First-principles data

* ordered Cd₀.₅Hg₀.₅Se in No. 160: DFT (PBE) (remark: without LO-TO splitting) highest optical phonon frequency at Γ 169 cm⁻¹
* Mo₂RuCo in No. 123: DFT (PBEsol) (remark: without LO-TO splitting) highest optical phonon frequency at Γ 254 cm⁻¹
* delafossite CuRhO₂ in No. 166, +3.6% biaxial strain in the (0001) plane: PET-OMAD-S (machine-learned potential) (remark: without LO-TO splitting) highest optical phonon frequency at Γ 693 cm⁻¹
* gallium antimonide: TPSS (remark: without LO-TO splitting) highest optical phonon frequency at Γ 210 cm⁻¹ [experiment: highest zone-centre phonon = 226 cm⁻¹ (by Raman scattering, on a bulk sample)]
* In3PAs2 in P3m1, +1% uniaxial strain along [0001]: PET-OMat-S (machine-learned potential) (remark: without LO-TO splitting) highest optical phonon frequency at Γ 287 cm⁻¹
* Al4P3As in R3m: DFT (PBE) (remark: without LO-TO splitting) highest optical phonon frequency at Γ 447 cm⁻¹
* B₂NP in No. 187: DFT-LDA (remark: without LO-TO splitting) highest optical phonon frequency at Γ 1368 cm⁻¹
* InAl₂As₃ in No. 156: DFT (PBEsol) (remark: without LO-TO splitting) highest optical phonon frequency at Γ 363 cm⁻¹
* In₅GaAs₆ in No. 115, at 1 GPa: DFT (PBEsol) (remark: without LO-TO splitting) highest optical phonon frequency at Γ 243 cm⁻¹
* ordered Ga₀.₅Al₀.₅As in No. 156, +2% biaxial strain in the (0001) plane, other dimensions held: AM05 (remark: without LO-TO splitting) highest optical phonon frequency at Γ 340 cm⁻¹
* Mg₄S₂SeTe in No. 156, -4.5% biaxial strain in the (0001) plane: DFT (PBE) (remark: without LO-TO splitting) highest optical phonon frequency at Γ 398 cm⁻¹
* FePtPdNi in No. 47: PET-OMat-S (machine-learned potential) (remark: without LO-TO splitting) highest optical phonon frequency at Γ 224 cm⁻¹
* CoMo in Pm-3m, on the lattice of WMo: optB88-vdW (remark: without LO-TO splitting) highest optical phonon frequency at Γ 95 cm⁻¹
* CrF2 in P21/c: CHGNet 0.3.0+D3(BJ) (machine-learned potential) (remark: without LO-TO splitting) highest optical phonon frequency at Γ 376 cm⁻¹
* Al₂NP in No. 156: DFT-LDA (remark: without LO-TO splitting) highest optical phonon frequency at Γ 655 cm⁻¹
* zinc-blende Si₀.₅Ge₀.₅ in No. 216: DFT (PBEsol) (remark: without LO-TO splitting) highest optical phonon frequency at Γ 410 cm⁻¹ [experiment: Si0.5Ge0.5 (diamond-type random alloy, Fd-3m): highest zone-centre phonon = 490 cm⁻¹ (film, 300 K, Raman scattering)]